BiInS3 (space group R3c) was studied in PBEsol+D3, where its cell volume per atom equals 23.8 Å3/atom.
Within SCAN, InAlAsBi (space group R3m) is found to have a cell volume per atom of 30.0 Å3/atom.
Experimentally, unstrained CsAu (Pm-3m) has a volume of 38.60 Å³/atom (293 K, diffraction). Within PET-OMAD-S (machine-learned potential), CsCl-type CsAu (under uniaxial strain of +1% in the [110] direction) is found to have a cell volume per atom of 36.1 Å3/atom.
Co3PdSi4 (space group R3) (under uniaxial strain of +0.5% in the [0001] direction) was studied in SevenNet-l3i5 (machine-learned potential), where its cell volume per atom equals 11.8 Å3/atom.
TaWC2 (space group R-3m) (under uniaxial strain of -0.8% in the [1-100] direction) was studied in DFT-PBEsol, where its cell volume per atom equals 10.6 Å3/atom.
Within MACE-MPA-0 (machine-learned potential), LaLuAl2O6 (space group P-3m1) (under biaxial strain of +1.5% in the (11-20) plane) is found to have a cell volume per atom of 12.6 Å3/atom.
HgZnS2 (space group R3m) (under biaxial strain of -2.4% in the (11-20) plane) was studied in DFT-PBE, where its cell volume per atom equals 22.9 Å3/atom.
LiPbTiH6 (space group P42/mmc) was studied in PET-OMat-S (machine-learned potential), where its cell volume per atom equals 11.6 Å3/atom.
Measurements on Sb (R-3m) find a volume of 29.96 Å³/atom (4 K, diffraction). Sb (space group Cmmm) was studied in PET-OMat-S (machine-learned potential), where its cell volume per atom equals 29.6 Å3/atom.
Within DFT-PBE, RbLaIrO4 (space group I4mm) is found to have a cell volume per atom of 14.5 Å3/atom.
Within SevenNet-0 (machine-learned potential), AlInO3 (space group R32) is found to have a cell volume per atom of 10.9 Å3/atom.
When unstrained TiFe2 (P63/mmc) is measured, the volume is 12.89 Å³/atom (diffraction). Within DFT (LDA), C14 Laves phase TiFe2 (space group P63/mmc) (-0.8% biaxial strain in the (0001) plane) is found to have a cell volume per atom of 11.4 Å3/atom.
Hf2GeO6 (space group P-3m1) was studied in DFT-r2SCAN, where its cell volume per atom equals 10.1 Å3/atom.
Pb2TeS (space group P4/mmm) was studied in DFT-PBE, where its cell volume per atom equals 31.6 Å3/atom.
Within rev-vdW-DF2, ZrSe2 (space group P-3m1) is found to have a cell volume per atom of 25.6 Å3/atom.
Within DFT-PBEsol, HfSnGe4Si2O16 (space group Cm) (under biaxial strain of -1% in the (100) plane) is found to have a cell volume per atom of 9.6 Å3/atom.
Li2AgMnO3 (space group P42/mnm) was studied in PBE+U, where its cell volume per atom equals 11.3 Å3/atom.
DyCeFe2Si2 (space group P4mm) (-1% biaxial strain in the (001) plane) was studied in PET-OMat-S (machine-learned potential), where its cell volume per atom equals 17.6 Å3/atom.
Cr4Al13As4 (space group F-43m) was studied in DFT-PBE, where its cell volume per atom equals 16.1 Å3/atom.
Within DFT-PBE, GeHf2N4 (space group Pm) is found to have a cell volume per atom of 15.1 Å3/atom.
Within r²SCAN+D3(BJ), BiAsSeTe2 (space group R3m) is found to have a cell volume per atom of 29.5 Å3/atom.
Within PBE+D3(BJ), In8Te2Se3S3 (space group Pm) is found to have a cell volume per atom of 29.5 Å3/atom.
Within SevenNet-0 (machine-learned potential), NaMg4Sc (space group F-43m) (under uniaxial strain of +2.4% in the [111] direction) is found to have a cell volume per atom of 25.7 Å3/atom.
Within DFT-PBEsol, Pb3GeSe4 (space group Pm-3m) is found to have a cell volume per atom of 26.7 Å3/atom.
Within GFN1-xTB (tight binding), GaInP2 (space group P3m1) is found to have a cell volume per atom of 24.1 Å3/atom.
TaP (space group I41md) was studied in DFT-r2SCAN, where its cell volume per atom equals 15.8 Å3/atom.
Within DFT-PBEsol, Zr3Si5C4Ge4 (space group Pm) is found to have a cell volume per atom of 14.9 Å3/atom.
Within MACE-MPA-0 (machine-learned potential), TaTi3Si3Ge (space group Pmm2) (under biaxial strain of -2.4% in the (001) plane) is found to have a cell volume per atom of 14.9 Å3/atom.
Within DFT-r2SCAN, TiNb4CN4 (space group C2/m) is found to have a cell volume per atom of 10.6 Å3/atom.
NbRu3O8 (space group Cmmm) (under uniaxial strain of -1.5% in the [100] direction) was studied in MACE-MPA-0 (machine-learned potential), where its cell volume per atom equals 11.2 Å3/atom.
KLuSeTe (space group Pmm2) was studied in PET-OMat-S (machine-learned potential), where its cell volume per atom equals 42.4 Å3/atom.
Experimentally, HfO2 (P21/c) at ambient pressure has a volume of 11.53 Å³/atom (diffraction). HfO2 (space group P42/nmc) (at 8 GPa) was studied in DFT-PBEsol, where its cell volume per atom equals 10.5 Å3/atom.